Calculated properties

HSE06+D3 gives triclinic Ga$_3$In$_3$SSe$_2$Te$_3$ (P1) a highest zone-center phonon frequency of the computed cell of 303.0 cm⁻¹ and a ΔH$_{mix}$ relative to InGaSeTe (Cm) and InGaSTe (Cm) of -0.240 meV per atom.

PBEsol predicts that Au2AgZn (P4/mmm) has an atomic volume of 16.0 Å^3/atom.

r2SCAN+D3(BJ) gives rhombohedral GaTe (gallium telluride) (R$\bar{3}$m) a lowest optical phonon frequency at Γ (imaginary shown as negative) of 48.73 cm⁻¹.

HSE06 gives hexagonal AlAsHNa (P6$_3$mc) (at 12 GPa) a lowest optical phonon frequency at Γ (imaginary shown as negative) of 92.11 cm⁻¹.

r2SCAN+D3(BJ) gives Au3Ga3SSe5 (Cm) an E$_f$ of -0.30 eV per atom.

optB88-vdW gives CoSi (Pnma) an atomic volume of 11.8 Å^3/atom.

r2SCAN predicts that tetragonal CdAl$_2$S$_4$ (cadmium thioaluminate) (I4/m) has an atomic volume of 23.1 Å^3/atom. As measured, CdAl2S4 (I-4) has a volume of 22.82 Å³/atom (diffraction).

PBEsol gives monoclinic Ga$_6$NP$_3$Sb$_2$ (Cm) a bulk modulus B$_0$ of 74 GPa.

HSE06 gives tetragonal CdHg$_4$Se$_2$Te$_3$ (I$\bar{4}$m2) an atomic volume of 32.9 Å^3/atom.

PBEsol predicts that BaCaZnBi2 (Cmc21) has a lowest optical phonon frequency at Γ (imaginary shown as negative) of 40.05 cm⁻¹.

r2SCAN gives tetragonal In$_6$Ir (P4/mmm) (-3% biaxial strain in the (110) plane) an atomic volume of 23.5 Å^3/atom.

r2SCAN gives monoclinic BiLaNa$_2$S$_2$Te$_2$ (P2/m) an atomic volume of 30.0 Å^3/atom.

HSE06 gives tetragonal Zn₂HgBeTe₄ (P4̄m2) an atomic volume of 28.7 Å^3/atom.

HSE06 predicts that monoclinic Li$_2$NaO$_6$Ta$_3$ (Cm) has a calculated lowest direct bandgap of 2.793 eV and a direction-averaged hole mass m$_h$ (harmonic mean) of 0.674 mₑ.

PBEsol gives Ta8MnMo (P-1) (at 7.5 GPa) (remark: without LO-TO splitting) a highest phonon wavenumber at q = 0 (without LO–TO splitting) of 245 cm⁻¹.

SevenNet-l3i5+D3(BJ) (machine-learned potential) gives orthorhombic O$_3$Sr$_2$Zn (Imm2) (remark: doubtful) a bulk modulus B$_0$ of 91 GPa.